Cd4SSe2Te in Cm, -1% uniaxial strain along [010]; DFT-PBE; a-axis length: 14.59 Å; lattice constant b: 4.357 Å; c lattice constant: 7.647 Å; D_calc: 5.321 g/cm3; mean nearest-neighbour distance: 2.642 Å; shortest Se–X distance (X in the first shell): 2.673 Å
Sb3InO4Se2 in Amm2, at 16 GPa; DFT-PBEsol; a-axis length: 5.069 Å; lattice constant b: 5.070 Å; c lattice constant: 11.20 Å; D_calc: 8.101 g/cm3; mean nearest-neighbour distance: 2.290 Å; shortest O–X distance (X in the first shell): 2.116 Å
tetragonal WSi2 in I4/mmm; WC; energy relative to the P6222 phase: -68.46 meV per atom
Sc2InN3 in I4/mmm; SevenNet-l3i5 (machine-learned potential); Hill shear modulus: 108.2 GPa; Young's modulus E in the Hill approximation: 271.7 GPa; elastic stiffness coefficient c11: 344.9 GPa; elastic stiffness coefficient c12: 104.8 GPa; elastic stiffness coefficient c13: 117.0 GPa; elastic stiffness coefficient c33: 302.8 GPa
CsCl-type AlRu, (001) biaxial strain, ε = +2%; MACE-MPA-0 (machine-learned potential); E_strained − E_unstrained: 13.06 meV per atom; mean in-plane normal stress in the tension-positive convention: 7.412 GPa
tetragonal Pb2SnZrO6 (lead tin zirconium oxide) in P4/mmm; DFT-PBE; electron effective mass m*: 0.31 m_e
B2 AlIr in Pm-3m, on the lattice of AlCu; DFT-PBE (remark: doubtful); D(E) averaged from about 0.2 eV below to about 0.2 eV above EF: 0.259 states/eV per atom
ZnO (zinc oxide), -2% [1-100] uniaxial strain; PBE+U; electron effective mass m*: 0.21 m_e [observed: unstrained ZnO (wurtzite, P63mc): electron mass 0.24 m_e]
GaAl7P8 in R3m, +2% biaxial strain in the (11-20) plane; DFT-PBEsol; c lattice constant: 77.25 Å; D_calc: 2.502 g/cm3; mean nearest-neighbour distance: 2.379 Å; shortest Al–X distance (X in the first shell): 2.378 Å; longest Al bond length in the first coordination shell: 2.404 Å; relative change in the (11-20) interplanar spacing: -1.179 %
Li2SrTa2O7 in I4/mmm; DFT-PBEsol; a-axis length: 3.948 Å; c lattice constant: 18.17 Å; D_calc: 6.750 g/cm3; mean nearest-neighbour distance: 2.033 Å [observed: a = 3.95, c = 18.2 Å (diffraction)]
hexagonal ZrSeTe in P63mc; DFT (LDA); calculated VBM–CBM gap: 0.00 eV
monoclinic GeSi2 in Cm, -0.75% [001] uniaxial strain; GFN1-xTB (tight binding) (remark: doubtful); electron effective mass m*: 0.31 m_e
tetragonal ordered Ta0.5Nb0.5Te4 in P422; DFT-PBE (remark: without LO-TO splitting); maximum zone-center phonon frequency (no LO-TO splitting): 208 1/cm
CoPtNi2Si4 in Pm, +2.4% biaxial strain in the (001) plane; DFT (r2SCAN); D(E) averaged from about 0.2 eV below to about 0.2 eV above EF: 0.277 states/eV per atom; E_strained − E_unstrained: 14.54 meV per atom; mean in-plane normal stress in the tension-positive convention: 7.376 GPa
trigonal ordered GaP0.5As0.5 in P3m1, in the Al2PAs lattice; DFT-PBEsol; elastic stiffness coefficient c33: 164.7 GPa; elastic stiffness coefficient c44: 38.10 GPa; Poisson's ratio (Hill): 0.234; isotropic aggregate VP: 5.338 km/s; isotropic aggregate VS: 3.146 km/s; θD from the mean sound velocity: 372.6 K
monoclinic InGaO3 (indium gallium oxide) in Cm, (001) biaxial strain, ε = +3.6%; PET-OMat-S+D3(BJ) (machine-learned potential); E_strained − E_unstrained: 18.23 meV per atom; mean in-plane normal stress in the tension-positive convention: 6.813 GPa
monoclinic Hf3MoTi2N6 (hafnium molybdenum titanium nitride) in C2/m; LAK (remark: doubtful: it includes the strain energy of another functional's geometry); ΔHf: -1.57 eV/atom
MoCoZn2 in P4/mmm; DFT-PBE; cell volume per atom: 13.6 Å^3/atom
tetragonal perovskite MnCaO3; DFT-PBE; cell volume per atom: 10.5 Å^3/atom
HfTa2ZrSi4 in Pmm2, +3% biaxial strain in the (001) plane; DFT (LDA); cell volume per atom: 16.7 Å^3/atom
orthorhombic TiWSi4 (titanium tungsten silicide) in Amm2, uniaxially strained by +2% along [100], zero transverse strain; DFT-PBEsol; mean nearest-neighbour distance: 2.575 Å; shortest Ti–X distance (X in the first shell): 2.640 Å; longest Ti bond length in the first coordination shell: 2.697 Å
tetragonal SnO2 (tin oxide) in P42/nmc; WC; cell volume per atom: 11.3 Å^3/atom [observed: SnO2 (P42/mnm): volume 11.91 Å³/atom (diffraction)]
rhombohedral AgGaS2 (silver gallium sulfide) in R3m; DFT-PBEsol; cell volume per atom: 18.6 Å^3/atom [observed: AgGaS2 (I-42d): volume 21.15 Å³/atom (diffraction)]
CuAgB2H8 in P3m1; r²SCANh; calculated direct gap Eg,dir: 3.668 eV
monoclinic HgIn2Te4 (mercury indium telluride) in C2; DFT (r2SCAN); cell volume per atom: 36.3 Å^3/atom [observed: HgIn2Te4 (I-4): volume 33.81 Å³/atom (diffraction)]
hexagonal ZrMoP (zirconium molybdenum phosphide) in P-62m, (0001) biaxial strain, ε = +0.8%; DFT-PBEsol; cell volume per atom: 15.7 Å^3/atom
Sr2TiPbO6 in P4/mmm; SCAN; electron effective mass m*: 0.22 m_e
Ge5SiP6, free-standing 2D crystal, +4.8% in-plane biaxial strain; HSE06+D3(BJ); valence band maximum below the vacuum level: 5.99 eV
tetragonal SrMnOsO4 (strontium manganese osmium oxide) in I4mm; DFT-PBE (remark: doubtful: it includes the strain energy of another functional's geometry); ΔHf: -1.50 eV/atom
chalcopyrite ZnGeP2 in I-42d; revPBE+D3(BJ); elastic stiffness coefficient c13: 63.98 GPa; elastic stiffness coefficient c33: 131.2 GPa; elastic stiffness coefficient c44: 69.10 GPa; Poisson's ratio (Hill): 0.247; isotropic aggregate VP: 6.078 km/s; isotropic aggregate VS: 3.522 km/s
orthorhombic HfZr2TiSi4 (hafnium zirconium titanium silicide) in Pmm2; DFT (LDA); a-axis length: 3.748 Å; lattice constant b: 7.506 Å; c lattice constant: 4.681 Å; D_calc: 6.572 g/cm3; mean nearest-neighbour distance: 2.646 Å; shortest Ti–X distance (X in the first shell): 2.593 Å
orthorhombic Ga4NSb3 in Amm2; PET-OMat-S (machine-learned potential); cell volume per atom: 24.9 Å^3/atom